DFT results

Mg3TeO6 (space group R-3), (11-20) surface; DFT-r2SCAN; VBM depth below vacuum 5.79 eV
Cu2SiSe3 (space group No. 9); DFT-HSE06; calculated energy band gap 1.50 eV
Mg2Ir6B (space group No. 225); DFT (LDA); spin-fluctuation contribution μs to the electron-electron repulsion 0.11
Cu2CdSiTe3S (space group No. 8); DFT-r2SCAN; E_f -0.30 eV atom⁻¹
CaTe3O8 (space group C2/c); DFT-r2SCAN; cell volume per atom 13.5 A^3/atom [lab value: volume 13.37 Å³/atom (diffraction)]
spinel Ni2GeO4; r2SCAN+U, by a search for non-collinear orders; total magnetization from a noncollinear calculation 0.00 μB per formula unit
Sc3RuSi3 (space group No. 12), spin-orbit: if heavy; r2SCAN with the coupling to phonons; r2SCAN electronic specific heat coefficient γ, including any spin-orbit correction 8.78 mJ/(mol K²)
Zr3AlC4 (space group Pm-3m); r2SCAN with the coupling to phonons; r2SCAN electronic specific heat coefficient γ, including any spin-orbit correction 11.06 mJ/(mol K²)
Ta2PdAl3 (space group No. 194); r2SCAN, with independent particles; optical constant k of the film at 193 nm 2.37; optical constant n of the film at a wavelength of 193 nm 2.20; layer thickness d (OD = 3, λ = 193 nm) 44 nm
Th3CoPd2 (space group No. 63), spin-restricted; DFT-r2SCAN; E_f -0.56 eV atom⁻¹
Na2Cd2TeO6 (space group No. 12); DFT-HSE06; calculated direct band gap 3.09 eV
Cd2GeTe4 (space group No. 82); HSE06+D3; calculated energy band gap 1.34 eV
TaNb2VTe8 (space group P-3m1); DFT-r2SCAN (remark: the magnetic order is undecided); magnetization M 0.15 μ_B/atom
Mg2ZnAs2 (space group No. 156); Boltzmann equation in r2SCAN; fractional contribution of intermode tunnelling to κph at room temperature from the phonon Boltzmann equation in r2SCAN 11.95 %; r2SCAN Boltzmann-transport lattice thermal conductivity anisotropy (highest/lowest direction) at room temperature 1.73; minimum over directions of the r2SCAN lattice thermal conductivity (LTC) at room temperature 1.20 W/m-K; ⟨Γ/ω⟩ (phonon BTE, r2SCAN, 300 K) 4.11 %; Tr(κL)/3 at room temperature from DFT (r2SCAN) and the Boltzmann transport equation 1.78 W/m-K
SrGaP(001) (space group No. 62); DFT-r2SCAN; vacuum work function 3.57 eV
Bi5Se5S2 (space group No. 12); r2SCAN+rVV10; ρ_calc 7.42 g/cm^3; energy relative to the most stable decomposition products 61 meV/atom; cohesive energy 3.05 eV atom⁻¹; total DOS at the Fermi energy 0.28 per eV per atom
ErMn2Si2(001) (space group No. 139); DFT-r2SCAN; γ_surf 1.99 J/m2
CaPbTi2O6 (space group No. 38); DFT-HSE06; cell volume per atom 12.9 A^3/atom
dimorphite (As4S3), (101) surface; r2SCAN+rVV10; γ_surf 0.15 J/m2
Ag7Te3S (space group Cm); r2SCAN+rVV10; magnetization M 0.00 μ_B/atom
Ca2MnTiO5 (space group No. 46); r2SCAN+U; bulk modulus 130 GPa
Sr4RhPd (space group No. 15); G0W0@r2SCAN; inelastic lifetime τ of 2 eV electrons in the G0W0 approximation 4.0 fs; G0W0 electron inelastic mean free path at 2 eV 0.9 nm; G0W0 electron inelastic mean free path at 5 eV 0.3 nm; inelastic lifetime τ of 2 eV holes in the G0W0 approximation 6.4 fs; G0W0 hole inelastic mean free path at 2 eV 0.6 nm
CsW(PO4)2 (space group No. 12); DFT-r2SCAN; E_f -2.35 eV atom⁻¹
V6PdGa (space group Pm-3); DFT-r2SCAN; bulk modulus 157 GPa
ScPtSi (space group Pnma), (101) surface; DFT-r2SCAN; vacuum work function 3.55 eV
LiTaSiO5 (space group No. 14); DFT-r2SCAN; calculated direct band gap 4.42 eV
NaAg3Al2(21-30) (space group No. 191); DFT-r2SCAN; γ_surf 0.95 J/m2
ZrVO4 (space group No. 15); r2SCAN+U; maximum on-site magnetic moment 0.77 μ_B; magnetisation μ0M 0.00 T; FM stabilisation energy against the most favourable competing order -1.6 meV per magnetic atom
CdI2-type HfTe2; DFT-r2SCAN; magnetization M 0.00 μ_B/atom
Ba3Te2O9 (space group No. 167); r2SCAN+rVV10; E_f -2.23 eV atom⁻¹
chalcopyrite ZnGeP2; DFT-HSE06; calculated direct band gap 2.01 eV [lab value: smallest direct gap 2.34 eV (chalcopyrite, 298 K, at Gamma)]
Li2AgGa2 (space group No. 166); DFT-r2SCAN; cell volume per atom 15.4 A^3/atom